HSE run on K4Nb2S11 in Pca21 finished: E_f = -1.01 eV atom⁻¹
HSEsol run on L12 NbRh3 finished: B0 = 309 GPa
r2SCAN+D4 run on rhombohedral nickel orthotellurate (Ni3TeO6) in R3, #146 finished: Ni spin moment = 1.63 μ_B; vs experiment: ordered moment = 2.03 μB (for Ni, neutron powder diffraction)
r2SCAN0 run on Mg7Si4O14(OH)2 in C2 (remark: in the model cell's axes, which needn't be the real crystal's) finished: elastic constant C11 = 282 GPa, elastic constant C12 = 71.1 GPa, elastic constant C13 = 94.0 GPa, elastic constant C33 = 308 GPa, elastic constant C44 = 98.4 GPa, elastic constant C66 = 93.2 GPa
LDA run on Rh in Fm-3m finished: longitudinal elastic wave velocity = 6.59 km/s, speed of sound (shear) = 3.75 km/s, Debye characteristic temperature = 522 K; vs experiment: longitudinal speed of sound = 6190 m/s, transverse speed of sound = 3465 m/s, or 3.465 km/s (polycrystal, 293 K), Debye temperature = 480 K (0 K)
BLYP run on monoclinic thallium(I) telluride (Tl2Te) in C2/c, #15 (remark: it relaxed far from the starting structure) finished: lattice parameter a = 18.524 Å, cell parameter along the b axis = 9.680 Å, lattice parameter c = 32.720 Å, lattice parameter β = 97.17 °
optB88-vdW run on Tm2S3 in Ia-3 finished: E_f = -2.23 eV atom⁻¹
r2SCANh run on β-MgMoO4 in C2/m finished: computed E_gap = 5.04 eV; vs experiment: band gap = 4.97 eV (single crystal, optical absorption edge)
vdW-DF3-opt2 run on hexagonal LaBr3 in P63/m finished: average volume per atom = 30.5 A^3/atom; vs experiment: volume = 30.98 Å³/atom (diffraction)
HSEsol run on 211 MAX phase Ta2AlC finished: lattice parameter a = 3.064 Å, lattice parameter c = 13.791 Å; vs experiment: a = 3.079, c = 13.854 Å (polycrystal, experiment)
LDA run on monoclinic BaNd2Ti3O10 in P21/m, #11 (remark: it relaxed far from the starting structure; 4f levels left out) finished: computed E_gap = 2.44 eV
r²SCAN run on marcasite FeTe2 in Pnnm finished: Fe spin moment = 0.00 μ_B
HSE run on hcp Zn in P63/mmc finished: elastic constant C33 = 61.4 GPa, elastic constant C44 = 39.2 GPa, elastic constant C66 = 76.3 GPa; vs experiment: C33 = 63.47 GPa (single crystal, 295 K), C44 = 38.3 GPa (hcp), C66 = 63 GPa (single crystal)
r²SCAN run on trigonal EuCd2P2 in P-3m1, #164 finished: net spin moment = 1.40 μ_B/atom; vs experiment: saturation moment per atom = 1.38 μB (trigonal CaAl2Si2-type, 1.8 K, magnetometry)
B3LYP run on alpha-V2O5 in Pmmn finished: computed E_gap = 3.95 eV; vs experiment: band gap = 2.24 eV (orthorhombic, semiconducting state, below transition temperature)
LDA run on monoclinic KYbSiS4 in P21, #4 finished: average volume per atom = 22.2 A^3/atom; vs experiment: volume = 24.10 Å³/atom (298 K, diffraction)